According to PET-OMat-S (machine-learned potential), PbSnSSe (space group R3m, No. 160) has a volume of 27 Å^3/atom.
At the GGA-PBE level, InAlSb2 (space group P3m1) shows a volume of 33 Å^3/atom.
At the r²SCAN level, In₂GaAl₂As₅ (space group R3m, No. 160) shows a volume of 25 Å^3/atom.
In the lab, PdGe (Pnma) shows a volume of 15.75 Å³/atom (diffraction). According to WC, MnP-type PdGe has a volume of 16 Å^3/atom.
According to MACE-MPA-0 (machine-learned potential), YPtGa₃ (space group I4̄m2, No. 119) has a volume of 18 Å^3/atom.
At the GFN1-xTB (tight binding) level, In4Ga6ScAlN12 (space group Cm) shows a volume of 14 Å^3/atom.
Measurements on BP (F-43m) find a volume of 11.77 Å³/atom (diffraction). At the PET-OMAD-S (machine-learned potential) level, zinc-blende BP (space group F-43m) shows a volume of 12 Å^3/atom.
According to PET-OMAD-S (machine-learned potential), MgZnO₂ (space group P4/mmm, No. 123) has a volume of 10 Å^3/atom.
At the PET-OMAD-S+D3(BJ) (machine-learned potential) level, Sc2TaVO8 (space group I-4) shows a volume of 10 Å^3/atom.
According to r²SCAN, Al₂In₂PAs₂Sb (space group Cmmm, No. 65) has a volume of 22 Å^3/atom.
According to PBE+D3(BJ), BiSbSe₂Te (space group R3m, No. 160) has a volume of 29 Å^3/atom.
At the PET-OMAD-S (machine-learned potential) level, InGaPAs (space group Pm) shows a volume of 24 Å^3/atom.
At the PET-OMat-S+D3(BJ) (machine-learned potential) level, GeHf5N8 (space group Pm) shows a volume of 15 Å^3/atom.
According to GFN1-xTB (tight binding), In₃GaN₄ (space group P3m1, No. 156) has a volume of 16 Å^3/atom.
At the PBE+D3(BJ) level, Li₃Al₂GaS₆ (space group C2, No. 5) shows a volume of 18 Å^3/atom.
Experimentally, HgTe (F-43m) has a volume of 33.85 Å³/atom (diffraction). According to PET-MAD-S 1.6+D3(BJ) (machine-learned potential), cubic HgTe (space group F4̄3m, No. 216) has a volume of 35 Å^3/atom.